DFT results

Compound, Space group, System, Functional, Remark, Result, lab value
WAlO₄, "C2/m, monoclinic", +2% biaxial (001) strain at constant perpendicular cell length, hybrid DFT (HSE06), -, lowest optical phonon at the zone centre (negative if imaginary) 152.5 cm⁻¹, -
tantalum monoarsenide (TaAs), "I4₁md, tetragonal", +1% [001] uniaxial strain, DFT (PBEsol), without LO-TO splitting, highest zone-center phonon frequency 257 cm⁻¹, "unstrained TaAs (non-centrosymmetric body-centred tetragonal, I41md): highest zone-centre phonon 260.9 cm⁻¹ (single crystal, 300 K, polarized Raman scattering)"
Al₂HfO₅, "C2/c, monoclinic", -, SevenNet-0 (machine-learned potential), -, shear modulus (Hill average) 98.84 GPa; Young's modulus (Hill average) 252.8 GPa; Poisson's ratio (Hill average) 0.279; longitudinal speed of sound in a polycrystal 7.187 km/s; transverse speed of sound in a polycrystal 3.980 km/s; elastic Debye temperature 604.9 K, -
Pd₃In, "Pm-3m, cubic", +0.8% [110] uniaxial strain, SevenNet-0 (machine-learned potential), -, volume 17 Å³ per atom, -
Pt2Mo-type VNi₂, -, (001)-plane biaxial strain: -0.8%, DFT (r2SCAN), -, longest distance from Ni to its first shell of neighbours 2.545 Å; strain normal to the (001) plane 0.587 %, -
LaAuGe, "P-6m2, hexagonal", -, vdW-DF-cx, -, density of states within about 0.2 eV of the Fermi level 0.656 states/eV per atom; mean Fermi velocity 3.028 10⁵ m/s, -
ReNi₅, "Cmmm, orthorhombic", -, DFT (r2SCAN), -, density of states within about 0.2 eV of the Fermi level 0.933 states/eV per atom, -
cristobalite-type BAsO4, I-4, "+2.4% biaxial strain in the (110) plane, other dimensions held", HLE16, -, calculated smallest direct gap 5.212 eV, -
Lu₂AsBi, "R-3m, rhombohedral", +2.4% biaxial (0001) strain at constant perpendicular cell length, hybrid DFT (HSE06), -, calculated band gap 0.0 eV, -
MgZrIrIn, "F-43m, cubic", -, SCAN, -, volume 18 Å³ per atom, -
Sn₃GeSi₆, "R3m, rhombohedral", -, PET-MAD-S 1.6+D3(BJ) (machine-learned potential), -, volume 24 Å³ per atom, -
aluminium nitride (AlN), "P4₂/mnm, tetragonal", +3% [110] uniaxial strain, PBEsol+D3(BJ), -, volume 11 Å³ per atom, unstrained AlN (P63mc): volume 10.43 Å³/atom (diffraction)
Ba₄N₂HI, "R-3m, rhombohedral", +2.25% [0001] uniaxial strain, DFT (r2SCAN), -, calculated smallest direct gap 1.505 eV, -
MgPd3Ag2, P-3m1, -, PET-OMat-S (machine-learned potential), -, volume 16 Å³ per atom, -
Sc₅SbP₄, "Immm, orthorhombic", -, PET-OMAD-S (machine-learned potential), -, lowest optical phonon at the zone centre (negative if imaginary) 73.08 cm⁻¹, -
Ba₂AgMg, "Amm2, orthorhombic", -, MS-PBEl, -, volume 42 Å³ per atom, -
copper indium ditelluride (CuInTe₂), "I-42d, tetragonal", -, DFT-LDA, -, volume 29 Å³ per atom, volume 29.33 Å³/atom (diffraction)
spinel magnesium indate, "Fd-3m, cubic", -, PET-MAD-S 1.6 (machine-learned potential), -, volume 13 Å³ per atom, -
AgCuHgSiSe4, I-4, -, DFT (r2SCAN), -, density 6.168 g/cm³; mean distance to the nearest neighbour 2.408 Å; lattice constant a 5.866 Å; lattice constant c 11.21 Å; mean distance from the Si site to its 4 nearest neighbours 2.302 Å, -
YSc₂AlO₆, "R3, rhombohedral", -, DFT-LDA, doubtful: it includes the strain energy of another functional's geometry, formation energy -3.7 eV per atom, -
Ti₈ZnPt₃, "C2/m, monoclinic", -, SevenNet-l3i5 (machine-learned potential), -, volume 16 Å³ per atom, -
In3AlP2N2, Pmm2, -, DFT (r2SCAN), without LO-TO splitting, highest zone-center phonon frequency 511 cm⁻¹, -
InBSb₂, "P-4m2, tetragonal", "+2% [100] uniaxial strain, lateral dimensions fixed", PET-OMat-S (machine-learned potential), -, lowest optical phonon at the zone centre (negative if imaginary) 30.16 cm⁻¹, -
TiFeIrIn, "F-43m, cubic", -, hybrid DFT (HSE06), -, formation energy -0.3 eV per atom, -